compound	space group	case	functional	remark	result	lab value
ordered CdSe₀.₅Te₀.₅	P3m1, trigonal	-	PBEsol+D3(BJ)	-	Voigt–Reuss–Hill shear modulus 10.01 GPa; VRH Young's modulus 28.30 GPa; ΔE relative to R3m 1.83 meV atom⁻¹	-
SnHfS₄	Cmmm, orthorhombic	-	rSCAN	-	atomic volume 22.7 Å³/atom	-
ordered Sn₀.₁₂₅Si₀.₃₇₅Ge₀.₅	I-42m, tetragonal	+2.4% shear deformation between [001] and [110]	GFN1-xTB (tight binding)	-	lowest zone-center optical phonon frequency (negative if imaginary) 59.27 cm-1	-
MoCrN₂	P-3m1, trigonal	-3% biaxial strain parallel to (10-10)	rSCAN	doubtful	D(E) averaged from about 0.2 eV below to about 0.2 eV above E_F 0.644 states/eV per atom; average v_F 4.388 10⁵ m/s	-
Ti2TaPd3Si3	Amm2	+3% shear strain between [010] and [100]	LDA	-	calculated band gap 0.00 eV	-
GaCuO₂	R3m, rhombohedral	+1.5% axial strain in the [11-20] direction	MACE-MPA-0 (machine-learned potential)	-	atomic volume 12.6 Å³/atom	unstrained GaCuO2 (R-3m): volume 11.32 Å³/atom (diffraction)
cubic SnK₂Br₆	Fm-3m, cubic	+1.6% biaxial strain parallel to (001)	GGA-PBEsol	-	atomic volume 32.8 Å³/atom	-
wurtzite GaN	P63mc	-0.75% biaxial strain in the (0001) plane	GGA-PBE	-	perpendicular strain ε_⊥ along the (0001) normal 0.339 %	-